Calculated properties

[MS-B86bl] rhombohedral InMg₂Pd₃ (R3̄m): density of states within about 0.2 eV of the Fermi level = 0.344 states/eV per atom
[HSE06 hybrid DFT] RbCsS (P4/nmm): computed smallest direct gap = 2.830 eV
[DFT (PBEsol)] Rb2LaBiTe3S (Pm): hole mass (harmonic mean over directions) = 0.750 m_e, shear modulus (Hill average) = 15.18 GPa, Young's modulus (Hill average) = 38.58 GPa, highest zone-centre vibration of the computed cell = 203.7 cm⁻¹, energy of mixing from Rb2LaBiTe4 and Rb2LaBiS4 in the P2/m structure = 7.786 meV/atom, Poisson's ratio (Hill average) = 0.271
[Hartree-Fock] rhombohedral CaLaSbTe (R3m): computed smallest direct gap = 6.542 eV
[HSEsol] tetragonal CaCuGe (P4/nmm): volume = 19.7 Å³/atom [expt.: CaCuGe (Pna21): volume = 19.46 Å³/atom (diffraction)]
[DFT (PBEsol)] tetragonal Au₄Cu₂Ni (I4/mmm) (remark: without LO-TO splitting): highest zone-center phonon = 240 cm-1
[HSE12s] cubic CdLiPtTa (F4̄3m): computed band gap = 1.27 eV
[r2SCAN meta-GGA] monoclinic BiCd₂ClI₂Mg (Pm): mean distance from the Bi site to its 4 nearest neighbours = 2.787 Å
[TM] tetragonal HfSiTi (P4/nmm): formation energy = -0.83 eV/atom
[r2SCAN meta-GGA] monoclinic Cd₂HgTe₄Zn (Cm): lowest optical phonon at the zone centre (negative if imaginary) = 23.02 cm⁻¹
[r2SCAN meta-GGA] CsRb2MgCl5 (Immm): static dielectric constant = 6.0
[DFT (PBEsol)] rhombohedral AsNb (R3m): volume = 17.3 Å³/atom [expt.: AsNb (I41md): volume = 17.39 Å³/atom (diffraction)]
[PET-OMAD-S+D3(BJ) (machine-learned potential)] monoclinic Cd₄SSe₃Te₂Zn₂ (C2): formation energy = -0.45 eV/atom
[r2SCAN meta-GGA] rhombohedral Ge₃O₈Si (R3̄) (remark: without LO-TO splitting): highest zone-center phonon = 764 cm-1
[DFT (PBEsol)] Mg3AlGaS6 (R3m): electron effective mass = 0.35 m_e
[DFT-LDA] orthorhombic Ga₃P₂Sb (Imm2): volume = 22.0 Å³/atom